Simulation summary

Q: What does PBEsol give for an ultrathin sheet of Ge2SSe?
A: The VBM depth below vacuum is 4.41 eV.

Q: What does SevenNet-0 (machine-learned potential) give for NiPt3Si4 [Pm] (+3% biaxial strain in (100), no Poisson relaxation)?
A: The ΔE vs. the undeformed cell is 26.19 meV atom⁻¹ and the mean in-plane stress (negative in compression) is 8.905 GPa.

Task: estimate the HSE06@PBE result for Zn4Se2STe [Pm] ((010) plane strained biaxially by +1.5%).
Answer: theoretical E_gap 1.50 eV

Task: estimate the PBEsol result for an ultrathin sheet of Zn3FeBr8.
Answer: total magnetic moment per atom 0.33 μ_B/atom

Q: What does PBE+D3(BJ) give for trigonal SbI3 ((0001) plane strained biaxially by +3%)?
A: The low-frequency dielectric constant is 16.9.
In the lab, unstrained SbI3 (R-3) shows a static permittivity of 9.1 (at 375 MHz).

Q: What does PBEsol give for t-Te (ε_[1-100] = +1.5%, uniaxial)?
A: The average transverse strain is -0.389 %.

Task: estimate the PBEsol result for GeSi7 [Pmm2].
Answer: mean atomic volume 20.3 Å3/atom

Task: estimate the PET-MAD-S 1.6 (machine-learned potential) result for Ca2Mg2HfScGe4 [Amm2].
Answer: mean atomic volume 21.0 Å3/atom

Q: What does PBE+D3(BJ) give for Pb4C3Ge [Amm2]?
A: The mean atomic volume is 22.6 Å3/atom.

Task: estimate the vdW-DF-C09 result for Ag2InN2I [I-4m2].
Answer: mean atomic volume 17.6 Å3/atom

Task: estimate the PBEsol result for ScGaN2 [R-3m].
Answer: mean atomic volume 10.3 Å3/atom

Task: estimate the MACE-MPA-0 (machine-learned potential) result for NaLiNb2O6 [R3] (-0.8% uniaxial strain along [0001]).
Answer: mean atomic volume 11.9 Å3/atom

Task: estimate the r²SCAN result for Sc3InAlN5 [R3m] ((0001) plane strained biaxially by +1%).
Answer: hole eff. mass (directional harmonic avg.) 0.612 mₑ, ΔE vs. the undeformed cell 3.306 meV atom⁻¹ and mean in-plane stress (negative in compression) 4.903 GPa

Q: What does PBE+D3(BJ) give for AlB3P4 [Imm2]?
A: The mean atomic volume is 17.0 Å3/atom.

Task: estimate the LDA result for Mg3As2 [Pn-3m].
Answer: theoretical E_gap 0.55 eV
Experiment gives Mg3As2 (cubic, Ia-3) a band gap of 2.6 eV.

Q: What does PBE give for GeZnO2 [P3m1]?
A: The density is 4.511 g/cc, the mean nearest-neighbor separation is 1.998 Å, the length of lattice vector a is 3.266 Å, the cell length c is 6.774 Å and the Ge-site bond length averaged over the 4 nearest neighbours is 2.380 Å.

Task: estimate the PBE result for MgZn2O3 [P-3m1] ((0001) plane strained biaxially by +1.5%).
Answer: theoretical lowest direct bandgap 1.877 eV
Experimentally, MgZn2O3 (alloy, P63mc) has a band gap of 3.99 eV (film, optical transmission).

Task: estimate the r²SCAN result for SnSi3 [Pmn21] (+1.8% shear strain between [010] and [100]).
Answer: ΔE vs. the undeformed cell 0.939 meV atom⁻¹ and τ_shear 0.715 GPa

Q: What does PBEsol give for CdHgSSe [R3m]?
A: The length of lattice vector a is 4.234 Å, the cell length c is 20.75 Å, the density is 6.554 g/cc, the mean nearest-neighbor separation is 2.570 Å, the shortest center-to-vertex distance in the Hg coordination polyhedron is 2.544 Å and the longest Hg–X distance (X = first-shell neighbor) is 2.635 Å.

Q: What does MACE-MPA-0 (machine-learned potential) give for Ti6MgAlC2 [P4/mmm]?
A: The formation enthalpy is -0.48 eV per atom.

Q: What does PBEsol give for Co2HfSi2 [I4/mmm]?
A: The DOS near EF (about ±0.2 eV) is 0.506 states/eV per atom.

Task: estimate the rev-vdW-DF2 result for WSbI [P-6m2].
Answer: DOS near EF (about ±0.2 eV) 0.928 states/eV per atom

Q: What does HSE06@PBE give for Si2GeN4 [P1] (ε_[010] = +0.5%, uniaxial)?
A: The theoretical E_gap is 5.21 eV.

Q: What does PBEsol give for TiSi6C7 [R3m] ((0001) plane strained biaxially by +1.5%)?
A: The length of lattice vector a is 3.150 Å, the cell length c is 53.60 Å, the density is 3.249 g/cc, the mean nearest-neighbor separation is 1.903 Å, the shortest center-to-vertex distance in the Ti coordination polyhedron is 1.988 Å and the longest Ti–X distance (X = first-shell neighbor) is 2.054 Å.

Task: estimate the PBE result for MgVPCl [P4/mmm] (in the MgVPBr lattice).
Answer: highest spin magnetic moment among all atomic sites 2.522 Bohr magnetons

Q: What does PBE give for Cd2BiAsS6 [P-31m] (P-31m configuration, 33% heteroatomic pairs) (remark: doubtful)?
A: The DOS near EF (about ±0.4 eV) is 0.399 states/eV per atom.

Task: estimate the HSE06 result for an ultrathin sheet of W2S3Se (remark: doubtful).
Answer: E_vac − E_CBM 3.25 eV

Q: What does SevenNet-l3i5 (machine-learned potential) give for Pb3TiO5 [I4/mcm]?
A: The mean atomic volume is 16.3 Å3/atom.

Q: What does PBEsol give for CsSb2Se4 [P-1] ((001) plane strained biaxially by +3%)?
A: The hole eff. mass (directional harmonic avg.) is 0.736 mₑ, the ΔE vs. the undeformed cell is 5.832 meV atom⁻¹ and the mean in-plane stress (negative in compression) is 1.031 GPa.

Q: What does LDA give for LaYTe6 [Amm2]?
A: The mean atomic volume is 30.0 Å3/atom.

Q: What does PBE give for BaZrAl4Ge4 [P2/m] ((001) plane strained biaxially by -1.5%)?
A: The length of lattice vector a is 6.916 Å, the b-axis length is 4.203 Å, the cell length c is 7.536 Å, the density is 4.753 g/cc, the mean nearest-neighbor separation is 2.624 Å and the shortest center-to-vertex distance in the Ba coordination polyhedron is 3.125 Å.

Q: What does GFN1-xTB (tight binding) give for a sheet of NbWS4 (+0.8% biaxial strain in its plane)?
A: The theoretical E_gap is 0.00 eV.